Simulation summary

Formula	Space group	Method	Remark	Computed bandgap [eV]	measured
BeCdSn<sub>2</sub>P<sub>4</sub>	#82	r2SCANh	-	1.68	-
Ag2CuSbTe4	I-42m	hybrid DFT (HSE06)	-	0.00	-
NaAlO2	Pna21	an optimally tuned hybrid	-	7.76	-
BaNiN	#62	DFT (r2SCAN)	-	0.00	-
titanium aluminum carbide 312 MAX phase	-	r2SCAN+rVV10	-	0.00	band gap 0 eV (MAX phase, a metal, no gap)
zincospiroffite (Zn<sub>2</sub>Te<sub>3</sub>O<sub>8</sub>)	-	hybrid DFT (HSE06)	-	4.68	band gap 3.75 eV (single crystal, optical absorption)
Aurivillius-phase barium bismuth niobate	-	G0W0 with spin-orbit coupling	-	2.93	band gap 3.3 eV (tetragonal)
Sc4Te5Se	C2/m	hybrid DFT (HSE06)	-	0.00	-
Hg<sub>3</sub>V<sub>2</sub>O<sub>8</sub>	#64	hybrid DFT (HSE06)	-	3.43	-
Ag₃AuTe₂	I4₁32	DFT (r2SCAN)	-	0.31	band gap 0.58 eV (cubic petzite, powder, 300 K, UV-Vis-NIR diffuse reflectance)
La<sub>5</sub>InTe<sub>4</sub>	#87	DFT (PBEsol)	-	0.00	-
red lead (Pb<sub>3</sub>O<sub>4</sub>)	-	r2SCANh	-	2.16	band gap 2.14 eV (red lead)
Cu3SbS3	P212121	DD-r2SCANH with spin-orbit coupling	-	1.84	Cu3SbS3 (phase not stated): band gap 1.83 eV (approximate value)
zinc thiogallate	#164	HSE06+D3	-	1.64	-
Be4WO7	F-43m	hybrid DFT (HSE06)	-	4.06	-
TeBrO3F5	P21/c	hybrid DFT (HSE06)	-	4.14	-
MgZn<sub>2</sub>S<sub>3</sub>	#36	hybrid DFT (HSE06)	-	3.83	-
BaMn2O4	P21/c	r2SCAN+U	-	2.53	-
Sm2Bi2Ti3O12	I4/mmm	DFT (r2SCAN)	4f levels left out	2.53	-
silver sulfide	#63	hybrid DFT (HSE06)	-	1.86	Ag2S (α): band gap 1.0 eV (approximate)
TmMn<sub>2</sub>O<sub>5</sub>	#55	hybrid DFT (HSE06)	4f levels left out	3.01	-
Ga2AlN3	Cmc21	hybrid DFT (HSE06)	-	4.04	Ga2AlN3 (alloy, P63mc): band gap 4.09 eV (film, photoluminescence peak)
zincblende cadmium sulfide	-	HSE06+D3	-	2.19	band gap 2.4 eV (zincblende, 300 K, direct)
bismuth scandate	#15	r2SCANh	-	3.95	-
Ag<sub>2</sub>HfF<sub>7</sub>	#15	hybrid DFT (HSE06)	-	0.75	-
SrScIO<sub>6</sub>	#149	an optimally tuned hybrid with spin-orbit coupling	-	5.61	-
CuMnInSe3	Cm	hybrid DFT (HSE06)	-	1.32	-
tetragonal cesium azide	-	hybrid DFT (HSE06)	-	5.49	-
cubic perovskite barium zirconate	-	DD-r2SCANH with spin-orbit coupling	-	5.57	band gap 4.74 eV (cubic perovskite, UV-visible transmittance)
α-iron tetraphosphide	#14	hybrid DFT (HSE06)	-	2.04	band gap 0.32 eV (monoclinic, 300 K, thermal gap, twice the resistivity activation energy, resistivity vs temperature)
Ti5In4Al	P4/mmm	DFT (r2SCAN)	-	0.00	-
AgCdGaTe3	Cm	hybrid DFT (HSE06)	-	0.71	-